Simulation summary

Crystal	Symmetry	Case	Functional	Result	measured
3R-calcium disilicide	R-3m, #166	+2.4% uniaxial strain along [11-20]	PBE+D3(BJ)	N(E) within ~0.2 eV of E_F 0.233 states/eV per atom; mean Fermi speed 4.177 10⁵ m/s; directionally averaged bare plasma frequency 2.407 eV; ⟨ρλ⟩ (orientational average) 41.95 10⁻¹⁶ Ω m²; strain-induced change in total energy 4.217 meV per atom; applied uniaxial stress (σ > 0 for tension) 2.623 GPa	-
fcc copper	-	+0.8% biaxial strain in the (001) plane	r2SCAN	N(E) within ~0.2 eV of E_F 0.285 states/eV per atom; mean Fermi speed 11.40 10⁵ m/s; directionally averaged bare plasma frequency 9.260 eV; basal-plane Drude plasma energy ħω_p 9.267 eV; bare c-axis plasma frequency ω_p,c 9.245 eV; ⟨ρλ⟩ (orientational average) 6.594 10⁻¹⁶ Ω m²	unstrained Cu (Fm-3m): plasma energy 8.7 eV (Drude fit with constant interband permittivity), plasma energy 8.8 eV (by fitting optical data), plasma energy 9.04 eV (unscreened Drude value)
alpha-aluminum	-	at 5 GPa	PET-OMAD-S (machine-learned potential)	bulk modulus B_0 105 GPa	Al (Fm-3m) at ambient pressure: bulk modulus 70 GPa (approximate)
3C-silicon carbide	-	+4.5% uniaxial strain along [111], other dimensions held	GFN1-xTB (tight binding)	strain-induced change in total energy 29.25 meV per atom; applied uniaxial stress (σ > 0 for tension) 17.78 GPa	-